First-principles data

Heusler FeCo2Ge (Fm-3m), +1.6% uniaxial strain along [111], other dimensions held by LDA -> magnetic moment 1.32 Bohr magnetons per atom [experiment: unstrained FeCo2Ge (Fm-3m): saturation moment per atom 1.427 μB (polycrystal, 1.8 K, VSM)]
CaEu2Zn2Ga (I4mm) by r2SCAN -> magnetic moment 2.38 Bohr magnetons per atom
MnAl2Te4 (I-42m), +1.12% shear strain between [001] and [110] by mTASK -> magnetic moment 0.00 Bohr magnetons per atom
CrGeSTe (R-3m, no. 166) by HSE06 (remark: doubtful: it relaxed to a cell whose proportions differ from the given one's by over 8%) -> magnetic moment 1.00 Bohr magnetons per atom
AuCo2Fe2Ti (Imm2, no. 44) by PBEsol (remark: doubtful) -> magnetic moment 0.99 Bohr magnetons per atom
MgV2F6 (C2/m) by rVV10 (remark: not the ground state) -> magnetic moment 0.67 Bohr magnetons per atom
Al4Co5Ge (P4/mmm, no. 123), under uniaxial strain of +1% in the [001] direction by r2SCAN+rVV10 -> magnetic moment 0.17 Bohr magnetons per atom
CoRh5 (P4/mmm, no. 123), under 3 GPa by LDA -> magnetic moment 0.00 Bohr magnetons per atom
MoCuMn2O6 (R3, no. 146) by r2SCAN -> magnetic moment 0.90 Bohr magnetons per atom
L12 Ni3Pt (Pm-3m, no. 221), ε_biax = -1% in the (110) plane by WC -> magnetic moment 0.57 Bohr magnetons per atom [experiment: unstrained Ni3Pt (Cu3Au type, Pm-3m): saturation moment per atom 0.415 μB (0 K, ordered state)]
NbMnSc2O7 (Cm, no. 8) by AM05+U -> magnetic moment 0.36 Bohr magnetons per atom
MoLiRb2F6 (Fm-3m, no. 225) by HISS -> magnetic moment 0.30 Bohr magnetons per atom
VCa5O6 (C2/m, no. 12), under uniaxial strain of +1% in the [010] direction by r2SCAN (remark: not the ground state) -> magnetic moment 0.25 Bohr magnetons per atom
CdCoS2 (P-4m2) by rVV10 (remark: not the ground state) -> magnetic moment 0.75 Bohr magnetons per atom
ScFeB2O6 (R-3) by DSH (remark: not the ground state) -> magnetic moment 0.50 Bohr magnetons per atom
VFeSb (P63/mmc), +3% uniaxial strain along [1-100] by PBEsol (remark: doubtful) -> magnetic moment 0.00 Bohr magnetons per atom
SrCu3O4 (Cmmm), -1.5% uniaxial strain along [010] by PBEsol+U -> magnetic moment 0.25 Bohr magnetons per atom
VB2F8 (C2/m, no. 12) by HSE06+D3(BJ) -> magnetic moment 0.27 Bohr magnetons per atom
GaMnInF6 (P312, no. 149), ε_biax = +3% in the (0001) plane by HSE06+SOC -> magnetic moment 0.56 Bohr magnetons per atom
EuNi3 (R-3m) by PBEsol -> magnetic moment 1.57 Bohr magnetons per atom
GaNiRuMn (I-4m2, no. 119) by r2SCAN -> magnetic moment 1.03 Bohr magnetons per atom
Cu3Ti2Ca (P4/mmm, no. 123), in the CaTi2Ir3 lattice by PBEsol -> magnetic moment 0.18 Bohr magnetons per atom
L21 GaMnCo2, ε_biax = -1% in the (111) plane by PBEsol -> magnetic moment 1.02 Bohr magnetons per atom [experiment: unstrained GaMnCo2 (cubic Heusler, Fm-3m): saturation moment per atom 1.01 μB]
Au2Ti (P2/m, no. 10) by r2SCAN+rVV10 -> magnetic moment 0.50 Bohr magnetons per atom
Al8CoFeMn2 (I4/mmm, no. 139) by HISS -> magnetic moment 0.33 Bohr magnetons per atom
BaLaV2O5 (P4/mmm) by r2SCAN -> magnetic moment 0.49 Bohr magnetons per atom
Ga2InFe6Ti3 (Immm, no. 71) by r2SCAN (remark: doubtful) -> magnetic moment 0.91 Bohr magnetons per atom
HgMgNi4Fe2N2 (I4/mmm, no. 139) by PBEsol+SOC -> magnetic moment 0.41 Bohr magnetons per atom
FeAuBi3 (P21/m) by r2SCAN -> magnetic moment 0.47 Bohr magnetons per atom
In2GdRbI6 (R3, no. 146) by PBEsol+U+SOC -> magnetic moment 0.70 Bohr magnetons per atom
AlCoPtZr (F-43m, no. 216) by LDA (remark: not the ground state) -> magnetic moment 0.01 Bohr magnetons per atom
VNi3 (I4/mmm), on the lattice of TaNi3 by PBEsol -> magnetic moment 0.00 Bohr magnetons per atom